DFT results

ScZrAl in #129 | hybrid DFT (HSE06) (remark: without LO-TO splitting) | highest optical phonon frequency at Γ: 294 cm-1
Ba₂ZnGe in #38 | DFT (r2SCAN) | calculated band gap Eg: 0.00 eV
YPtP in #187 | hybrid DFT (HSE06) | min. optical phonon freq. at Γ (imag. as negative): 75.35 cm-1
InSbSeTe2 in C2/m, on the lattice of BiSbSeTe2 | HSE12s | calculated band gap Eg: 0.37 eV
Ba₂ZnAgN in #123 | DFT-PBEsol | product of resistivity and electron mean free path in the ab plane: 19.14 10⁻¹⁶ Ω m² | product of resistivity and electron mean free path along the c direction: 9.001 10⁻¹⁶ Ω m² | VRH Poisson's ratio: 0.283 | longitudinal sound velocity vl (polycrystalline): 3.538 km s⁻¹ | transverse acoustic velocity vT in polycrystalline form: 1.948 km s⁻¹ | θD from elastic constants: 221.4 K
YScPd₂ in #225 | DFT (LDA) | volume per atom: 18.5 Å3/atom
Y₂Ir₂In in #71 | DFT (r2SCAN) | electronic DOS in a window of about ±0.2 eV centered on the Fermi energy: 0.644 states/eV per atom | isotropically averaged Drude plasma energy: 3.798 eV | mean ρ0 × λ over crystal directions: 15.48 10⁻¹⁶ Ω m²
PbCd2S3 in Imm2, +4.5% uniaxial strain along [001] | HISS | calculated band gap Eg: 2.62 eV
TlSbF₄ in #5, same cell size and shape as TlAsF₄ | DFT (r2SCAN) | average nearest-neighbor distance ⟨dNN⟩: 2.117 Å | mean Sb-site bond distance (CN = 4): 2.012 Å
pyrite-type SiN₂, uniaxial strain ∥ [111]: +1% | DFT (r2SCAN) | total (electronic + ionic) dielectric constant: 10.8
HfPt₂Zn in #123 | HSEsol+SOC | calculated band gap Eg: 0.00 eV
ZrIr₂Zn in #225 | DFT-PBEsol | electron-phonon coupling strength λ: 0.051 | electron mean free path (EMFP) at 300 K: 53.64 nm
GaB₃Sb₂As₂ in #8 | hybrid DFT (HSE06) | calculated band gap Eg: 0.36 eV
YInSiGeO₇ in #1 | hybrid DFT (HSE06) | highest phonon frequency at q = 0 for the cell used in the calculation: 1025 cm-1 | ΔE_mix vs. C2 YInGe₂O₇ and C2 YInSi₂O₇: 5.548 meV/atom
Pt₂NiAl₃ in #160, (112̄0) biaxial strain, ε = +1% | DFT (r2SCAN) | electronic DOS in a window of about ±0.2 eV centered on the Fermi energy: 0.442 states/eV per atom | strain energy per atom: 1.051 meV/atom | average in-plane stress (tensile positive): 1.032 GPa
Na₅Li₃S₄ in #6 | MACE-MPA-0+D3(BJ) (machine-learned potential) | volume per atom: 18.1 Å3/atom
NaO (sodium peroxide) in #194 | DFT (r2SCAN) | volume per atom: 12.2 Å3/atom [lab value: NaO (P-62m): volume = 12.48 Å³/atom (diffraction)]
La2Rh4NiPdB2 in I4/mmm, +3% uniaxial strain along [001] | MACE-MPA-0 (machine-learned potential) | min. optical phonon freq. at Γ (imag. as negative): -48.91 cm-1
ScHBrI in #160 | HSE06+D3(BJ) | conduction-band effective mass: 0.98 m_e
Al₃GaS₂Se₄ in #8 | r²SCAN+D4 (remark: doubtful: it includes the strain energy of another functional's geometry) | ΔE_mix vs. I41md Ga₂SSe₂ and I41md Al₂SSe₂: 1.800 meV/atom
HfSnO4 in I41/amd | revTPSS | volume per atom: 13.1 Å3/atom
PbSi₂CGe₂ in #44 | DFT (r2SCAN) | formation energy from the elements: 0.44 eV atom⁻¹
SnGeSi in P3m1 | v2-sregTM | calculated band gap Eg: 0.00 eV
In5GaP5As in P3m1, -1% biaxial strain in the (11-20) plane | hybrid DFT (HSE06) | calculated minimum vertical band gap: 0.932 eV
LaScPt2Zn in I-4m2, +3% biaxial strain in the (001) plane | HSEsol | min. optical phonon freq. at Γ (imag. as negative): 68.76 cm-1
RaMgAsH in #156 | DD-r²SCANH | calculated minimum vertical band gap: 3.297 eV
MoIr₃Al₂ in #123 | HSE12s | calculated band gap Eg: 0.00 eV
SrKTlO₂ in #12 | rVV10 | modulus of rigidity (Hill average): 20.90 GPa | Hill-averaged Young's modulus: 52.85 GPa | highest phonon frequency at q = 0 for the cell used in the calculation: 415.7 cm-1 | ΔE_mix vs. R3̄m SrTl₂O₂ and R3̄m SrK₂O₂: -128.6 meV/atom | VRH Poisson's ratio: 0.264 | longitudinal sound velocity vl (polycrystalline): 3.393 km s⁻¹
2H-tantalum(IV) sulfide | HSE06+D3(BJ) | min. optical phonon freq. at Γ (imag. as negative): 35.21 cm-1
PbAg2Se2 in P-3m1 | BLYP | K0: 42 GPa
TaV₃C₄ in #221 | PET-MAD-S 1.6 (machine-learned potential) | transverse acoustic velocity vT in polycrystalline form: 4.258 km s⁻¹ | θD from elastic constants: 661.5 K
Pb2Mn2S3Te in Pm | DFT (LDA) | formation energy from the elements: -0.33 eV atom⁻¹